DFT results

## Ti2TaRu6Al3 [P-3m1], neutral V(Al) defect (site 2 of 2), 36-site supercell, all Δμ = 0 relative to the elemental phases
DFT (r2SCAN) results
formation energy: 5.2 eV

## Co2Pt4Ni3 [C2/m]
DFT (r2SCAN) results
magnetic moment: 0.9 μB per atom

## (110) HfTi3C2N2 surface [P4mm], 10.9 Å thick film
DFT (r2SCAN) results
surface energy: 1.4 J/m²

## K4AuBr2Cl [P2/m]
DFT (r2SCAN) results
electron effective mass: 0.67 electron masses

## TaNb2Al9 [C2/m]
optB88-vdW results
remark: doubtful: it includes the strain energy of another functional's geometry
formation energy: -0.4 eV per atom

## (010) Rb2HOBr surface [P21/m], 11.0 Å thick film
hybrid DFT (HSE06) results
electron affinity: 1.2 eV

## Rh2O3(II)-type Ga2O3
DFT (PBEsol) results
volume: 9 Å³ per atom
measured: Ga2O3 (C2/m): volume = 10.44 Å³/atom (273 K, diffraction)

## AlBAs2 [P-4m2], Se substituting for As (next to 2 Al and 2 B), 1 in 16
DFT (r2SCAN) results
lattice constant a: 3.686 Å
lattice constant c: 10.67 Å
mean distance from the doped site to its 4 nearest neighbours: 2.369 Å
change in volume per atom: 0.379 %